compound & symmetry & functional & volume per atom [Å³/atom] & measured \\
\hline
Ir$_5$Rh & P4/mmm, no. 123 & r²SCAN+rVV10 & 14.0 & - \\
GaCrTeO6 & P42nm & r²SCAN+U & 10.4 & - \\
Mg$_2$BaO$_3$ & C2/m, no. 12 & r²SCAN & 15.8 & - \\
ZnMg$_2$P$_2$ & P3m1, no. 156 & r²SCAN+rVV10 & 18.1 & - \\
ordered Sc$_2$Te$_{2.5}$Se$_{0.5}$ & C2/m, no. 12 & r²SCAN & 29.4 & - \\
β-FeB & Pnma, no. 62 & r²SCAN & 8.1 & volume = 8.23 Å³/atom (300 K, diffraction) \\
WZr$_3$N$_6$ & Cmc2$_1$, no. 36 & r²SCAN & 12.5 & - \\
ZnBa$_2$Se$_3$ & Pnma, no. 62 & r²SCAN+rVV10 & 29.6 & - \\
mazorite (Ba$_3$P$_2$O$_8$) & - & HSE06 & 14.8 & volume = 14.63 Å³/atom (300 K, diffraction) \\
Bi$_2$Ge$_3$Se$_6$ & R$\bar{3}$m, no. 166 & optB86b-vdW & 25.3 & - \\
fluorcaphite (SrCa$_4$P$_3$O$_{12}$F) & - & r²SCAN & 12.7 & - \\
Ru$_5$Zr$_2$Si$_3$ & Cmc2$_1$, no. 36 & r²SCAN & 14.8 & - \\
Ga$_2$BaSiSe$_6$ & P1, no. 1 & HSE06 & 27.1 & - \\
PtLa$_2$Ge$_3$ & P$\bar{3}$m1, no. 164 & r²SCAN & 23.2 & - \\
scheelite-type CrTbO$_4$ & - & r²SCAN+U & 11.8 & CrTbO4 (I41/amd): volume = 13.48 Å³/atom (diffraction) \\
Ga$_5$Mn$_2$Hf & I4/mmm, no. 139 & r²SCAN & 15.3 & - \\
BiBaF$_5$ & P2$_1$/c, no. 14 & r²SCAN+rVV10 & 15.9 & - \\
rhombohedral FeF3 & R-3c & r²SCAN & 12.8 & volume = 12.98 Å³/atom (diffraction) \\
MoTl$_2$F$_5$ & C2/c, no. 15 & r²SCAN+U & 18.1 & - \\
Cu3VSe2S2 & Cmm2 & r²SCAN & 20.6 & - \\
RbHgBi & P63/mmc & r²SCAN+rVV10 & 38.4 & - \\
HfGeO$_4$ & I4$_1$/a, no. 88 & r²SCANh & 10.3 & volume = 10.34 Å³/atom (diffraction) \\
BiAcSe & P4/nmm, no. 129 & r²SCAN+rVV10 & 31.7 & - \\
BiPtY & F$\bar{4}$3m, no. 216 & r²SCAN & 25.1 & - \\